Computed values

formula, space group, functional, result, lab value
c-zirconium(IV) oxide, -, HSE06+D3, lattice constant a 5.037 Å, a = 5.07 Å (fluorite)
rhombohedral diantimony tritelluride, -, rev-vdW-DF2, lattice constant a 4.321 Å; lattice constant c 30.377 Å, "a = 4.26, c = 30.44 Å"
CsCl-type TiRu, -, BLYP, lattice constant a 3.118 Å, a = 3.06 Å (CsCl type)
NbPt₃, P2₁/m, PBE, lattice constant a 4.927 Å; lattice constant b 5.605 Å; lattice constant c 9.393 Å; cell angle β 100.66 degrees, b = 5.537 Å (on the paper's own axes)